DFT results

## Ta9Os5Rh2Ir4 (space group I-4)
GGA-PBE results
calculated band gap: 0.00 eV

## RbBa2Nb3O10 (space group P4/mmm)
HSE results
calculated band gap: 2.81 eV

## LiTi2Pd (space group Fm-3m)
GGA-PBE results
calculated band gap: 0.00 eV

## LuMoO4(IO3) (space group #2)
r2SCAN+D4 results
calculated band gap: 4.12 eV

## TlTaS3 (space group #186)
HSE results
calculated band gap: 0.54 eV
measured: TlTaS3 (chain structure of edge-sharing double octahedra, Pnma): band gap 0.78 eV (powder, optical measurement)

## Ni(CN)Cl (space group Cmce)
r²SCAN results
calculated band gap: 0.83 eV

## LiYbInPb (space group #47)
r²SCAN results
calculated band gap: 0.00 eV

## PdSeS (space group P3m1)
HSE results
calculated band gap: 0.00 eV
measured: PdSeS (alloy, Pbca): band gap 0.65 eV